Simulation summary

DFT (r2SCAN) gives SrPdCuGe2 [I-4m2] (under 16 GPa pressure) a V/N of 16.8 Å3/atom.
hybrid DFT (HSE06) predicts that LaNi4Cu [F-43m] (remark: without LO-TO splitting) has an ω_max(Γ) of 295 cm-1.
DFT (PBEsol) gives Hf2InC [R-3m] a basal-plane resistivity due to electron-phonon scattering at 300 K of 9.138 μΩ·cm, a ρ_ph(300 K) along c of 40.17 μΩ·cm, an electron-phonon coupling strength λ of 0.182 and a mean free path l_e of conduction electrons at 300 K of 16.31 nm. As measured, Hf2InC (P63/mmc) has a resistivity of 20 μΩ cm (polycrystal, 295 K).
DFT (r2SCAN) predicts that Au3GaBi2 [I4/mmm] (fixed Au3SnBi2 cell) (remark: without LO-TO splitting) has an ω_max(Γ) of 156 cm-1.